Simulation summary

PBEsol predicts that rhombohedral GeTe has a bulk elastic modulus of 43 GPa. As measured, it has a bulk modulus of 36.7 GPa (resonant ultrasound spectroscopy at room temperature).